When the (110) surface of SrCaOsH6 (F-43m) (5.2 Å film) is calculated with HSE06@PBE, the IP is 4.6 eV.

When an ultrathin sheet of As2Bi2S3Te3 is calculated with LDA (remark: doubtful), the CBM depth below vacuum is 5.4 eV.

When ordered In0.25Ga0.75Sb (Pmm2) is calculated with MACE-MPA-0 (machine-learned potential), the atomic volume is 31 Å³/atom.

We ran LDA on the (001) face of rutile (O2Ti) (5.8 Å thick layer) and found that its IP is 7.1 eV. Measurements on it find an ionisation energy of 7.36 eV (single crystal, (001) face, photoelectron spectroscopy).

We ran GGA-PBE on the (010) face of CuInTe2 (C2/m) (8.3 Å thick layer) and found that its density of states N(E) averaged over approximately EF ± 0.2 eV is 0.527 states/eV per atom.

When SSe3TeZn5 (Imm2) is calculated with GGA-PBEsol, the unit cell dimension a is 4.014 Å, the cell parameter along the b axis is 4.015 Å, the cell parameter along the c axis is 28.19 Å, the crystallographic density Dx is 5.289 g/cm³, the average nearest-neighbor distance ⟨dNN⟩ is 2.432 Å and the shortest interatomic distance is 2.361 Å.

We ran r²SCAN on the (100) face of Pt3Ta (Pmmn) (4.6 Å thick layer) and found that its E_vac − EF is 5.4 eV.

We ran r²SCAN on a neutral oxygen interstitial (O_i) in MgO6Zn5 (P3m1) (periodic cell with 36 atoms) and found that its largest displacement magnitude among host-lattice atoms is 0.816 Å.

When tin-site antimony (Sb_Sn) (site 3 of 3) in HfS8Sn3 (Cm) (on 1 of 6 sublattice sites) is calculated with r2SCAN+D3(BJ)-ATM (remark: doubtful: the moment doesn't fit the electron count, so bands are partly filled on this k-mesh), the calculated energy gap between occupied and unoccupied states is 0.000 eV.

We ran RPBE on aluminum-site germanium (Ge_Al) in WZ AlAs (on 1 of 18 sublattice sites) and found that its calculated widest gap in the density of states around EF is 0.928 eV and its calculated energy gap between occupied and unoccupied states is 0.000 eV. Experiment gives undoped AlAs (F-43m) a band gap of 2.16 eV (approximate).

When I6TiV (P-31m) is calculated with PBE+D3(BJ), the unit cell dimension a is 6.968 Å and the cell parameter along the c axis is 6.473 Å.

We ran GGA-PBEsol on an ultrathin sheet of AlB3P4 (remark: doubtful: the cell and its end members may not have kept one structure) and found that its enthalpy of mixing from the two-dimensional end members BP and AlP of the same structure type is 196.1 meV/atom.

When the (010) face of Ca2SnZn (Amm2) (6.5 Å thick layer) is calculated with GGA-PBE, the specific surface energy is 0.7 J m-2.

We ran GGA-PBE on MnAu2 (I4/mmm) (remark: doubtful: it includes the strain energy of another functional's geometry) and found that its heat of formation is -0.1 eV atom⁻¹.

We ran GGA-PBEsol on the neutral oxygen interstitial (O_i) in GeSi2Sn3 (P3m1) (24-atom host supercell, chemical potentials taken from the elemental phases) and found that its formation enthalpy is -2.3 eV.

We ran GGA-PBEsol on L10 PdPt (P4/mmm) and found that its density of states N(E) averaged over approximately EF ± 0.4 eV is 1.518 states/eV per atom, its intraband plasma frequency ωp (isotropic average) is 7.778 eV, its ab-plane unscreened plasma frequency is 7.922 eV, its c-axis unscreened plasma energy is 7.481 eV, its (ρλ)_avg over directions is 4.033 10⁻¹⁶ Ω m² and its ρ0λ within the basal plane is 3.936 10⁻¹⁶ Ω m².

When molybdenum-site tantalum (Ta_Mo) in MoNb2S8W (Pmm2) (on 1 of 4 sublattice sites) is calculated with r2SCAN+rVV10 (remark: doubtful), the density of states N(E) averaged over approximately EF ± 0.4 eV is 0.430 states/eV per atom.

When the (100) surface of TiGeSi (C2/c) (6.4 Å film) is calculated with r²SCAN, the specific surface energy is 1.7 J m-2.

When tantalum-site titanium (Ti_Ta) (site 2 of 2) in ordered Ta0.5Nb0.5P (Cm) (doped with 16.7% titanium) is calculated with r²SCAN, the unit cell dimension a is 11.91 Å, the cell parameter along the b axis is 3.327 Å, the cell parameter along the c axis is 6.652 Å, the ⟨d⟩ from the doped site to its 6 NNs is 2.520 Å and the lattice volume change on a per-atom basis is -0.144 %.

We ran GGA-PBE on the (010) face of ordered Sc0.5Al0.5N (Pmmn) (4.4 Å thick layer) (remark: doubtful: it includes the strain energy of another functional's geometry) and found that its specific surface energy is 0.9 J m-2.

We ran GGA-PBEsol on a neutral nitrogen monovacancy (V_N) in In3NPSb (P3m1) (periodic cell with 24 atoms) and found that its mean outward displacement of first-shell atoms from the defect site is -0.124 Å and its largest displacement magnitude among host-lattice atoms is 1.114 Å.

When Al4InN10Sc4Y (P-1) is calculated with GGA-PBE, the crystallographic density Dx is 4.830 g/cm³, the average nearest-neighbor distance ⟨dNN⟩ is 2.125 Å, the unit cell dimension a is 5.427 Å, the cell parameter along the b axis is 6.190 Å, the cell parameter along the c axis is 7.093 Å and the Y–neighbour distance averaged over the 6 closest atoms is 2.330 Å.

We ran LDA on indium-site cadmium (Cd_In) in In2MgN4Ti (P-6m2) (on 1 of 8 sublattice sites) and found that its calculated widest gap in the density of states around EF is 0.417 eV and its calculated energy gap between occupied and unoccupied states is 0.000 eV.

When ZnCdIn4O8 (F-43m) is calculated with GGA-PBEsol, the CBM effective mass is 0.16 m_e.

When indium-site mercury (Hg_In) (site 3 of 4) in ordered In0.875Al0.125N (P-42m) (doped with 7.14% mercury) is calculated with GGA-PBE (remark: doubtful), the net μ_spin per cell is 0.258 μB and the largest local magnetic moment (spin contribution) is 0.044 μB.

We ran r²SCAN on the (100) face of ε-Cu3Sn (Pmmn) (6.4 Å thick layer) and found that its specific surface energy is 1.0 J m-2.

We ran GGA-PBEsol on Pt5Rh3 (I4/mmm) and found that its density of states N(E) averaged over approximately EF ± 0.4 eV is 1.572 states/eV per atom.

We ran GGA-PBEsol on scandium-site tantalum (Ta_Sc) in Ni2Sc (Fd-3m) (on 1 of 8 sublattice sites) and found that its density of states N(E) averaged over approximately EF ± 0.4 eV is 0.823 states/eV per atom.

When the (0001) face of In (P63/mmc) (19.4 Å thick layer) is calculated with r2SCAN+rVV10, the specific surface energy is 0.5 J m-2. Experimentally, In (I4/mmm) has a mean surface energy of 0.674 J/m² (high temperature, near melting point).

We ran GGA-PBEsol on a neutral thorium-on-platinum antisite (Th_Pt) (4-fold site) in Pt2Si2Th (P4/nmm) (periodic cell with 30 atoms) and found that its density of states N(E) averaged over approximately EF ± 0.4 eV is 0.391 states/eV per atom.

When the (11-20) face of Fe3Ge2 (P-6m2) (7.9 Å thick layer) is calculated with PET-OMat-S (machine-learned potential), the specific surface energy is 1.5 J m-2.

We ran PBE+D3(BJ) on tellurium-site antimony (Sb_Te) in MoS2Te2Ti (P-6m2) (on 1 of 8 sublattice sites) and found that its density of states N(E) averaged over approximately EF ± 0.4 eV is 0.608 states/eV per atom, its spin polarization near the Fermi level is 11.75 %, its net μ_spin per cell is 1.059 μB and its largest local magnetic moment (spin contribution) is 0.214 μB.